r²SCAN run on β-Zr (Im-3m), at 0.5 GPa finished: lattice constant a = 3.573 Å, density = 6.642 g/cm³, mean distance to the nearest neighbour = 3.094 Å, shortest distance from Zr to its first shell of neighbours = 3.094 Å, longest distance from Zr to its first shell of neighbours = 3.094 Å, change in volume = -0.555 %; vs experiment: Zr (β, bcc, Im-3m) at ambient pressure: a = 3.61 Å (high-temperature phase), density = 6.44 g/cm³ (high-temperature phase)
HSE06@PBE run on MgCdZn4O6 (P3m1) finished: calculated band gap = 1.80 eV
GGA-PBE run on Al6N5P (P3m1), -1% (0001) biaxial strain finished: density of states within about 0.4 eV of the Fermi level = 0.093 states/eV per atom
GGA-PBEsol run on CoAg2 (P-3m1) (remark: not the ground state) finished: density of states within about 0.2 eV of the Fermi level = 0.908 states/eV per atom, mean Fermi velocity = 3.693 10⁵ m/s, spin polarisation near the Fermi level = -68.34 %, largest spin moment on one atom = 1.732 μB
PBE+D3(BJ) run on zinc-blende GaSb (F-43m) finished: shear modulus (Hill average) = 30.57 GPa, Young's modulus (Hill average) = 76.55 GPa, elastic constant C11 = 79.70 GPa, elastic constant C12 = 37.31 GPa, elastic constant C44 = 39.08 GPa, Poisson's ratio (Hill average) = 0.252; vs experiment: shear modulus = 34.2 GPa (isotropic average of measured elastic constants), Young's modulus = 85 GPa (polycrystal, 298 K), C11 = 88.34 GPa (single crystal, 300 K), C12 = 40.23 GPa (single crystal, 300 K), C44 = 43.3 GPa (zincblende, single crystal), Poisson's ratio = 0.3 (sphalerite)
PBE+D3(BJ) run on Zn6MgO7 (Imm2) finished: transverse speed of sound in a polycrystal = 2.707 km/s, elastic Debye temperature = 395.9 K
PBE+D3 run on ordered Sb2Se0.5S0.5 (P-3m1), fixed Bi4SeS cell (remark: doubtful) finished: density of states within about 0.4 eV of the Fermi level = 0.452 states/eV per atom
SCAN run on VIr3 (Pm-3m) finished: volume = 13.3 Å³ per atom; vs experiment: volume = 13.83 Å³/atom (diffraction)
r2SCAN+rVV10 run on SnW2TaS8 (Pmm2) finished: density of states within about 0.4 eV of the Fermi level = 0.319 states/eV per atom
GGA-PBE run on SnSi5C6 (P3m1) finished: hole mass (harmonic mean over directions) = 0.619 m_e, shear modulus (Hill average) = 155.2 GPa, Young's modulus (Hill average) = 366.7 GPa, elastic constant C11 = 417.1 GPa, elastic constant C12 = 95.45 GPa
PET-OMAD-S (machine-learned potential) run on In4PN3 (P-43m) finished: Vickers hardness (empirical estimate) = 5.847 GPa, longitudinal speed of sound in a polycrystal = 5.047 km/s, transverse speed of sound in a polycrystal = 2.491 km/s, elastic Debye temperature = 319.4 K
GW (G0W0@PBE) run on 2H-tin(IV) sulfide (P-3m1), uniaxial [1-100] strain of -1% finished: calculated smallest direct gap = 2.697 eV; vs experiment: unstrained SnS2 (CdI2 type, P-3m1): smallest direct gap = 2.88 eV (single crystal, forbidden direct transitions, optical absorption)
PBE+D3(BJ) run on Ca3AsTaO7 (I4mm) finished: formation energy = -2.57 eV per atom
vdW-DF-cx run on tungsten mononitride (P63mc) (remark: doubtful) finished: mean Fermi velocity = 3.986 10⁵ m/s
vdW-DF-cx run on NaLiTaNbO6 (R3), +1.5% biaxial strain in the (0001) plane finished: volume = 11.7 Å³ per atom
PET-OMat-S (machine-learned potential) run on simple cubic Ge (Pm-3m) finished: elastic constant C11 = 175.5 GPa, elastic constant C12 = 30.62 GPa, elastic constant C44 = -2.48 GPa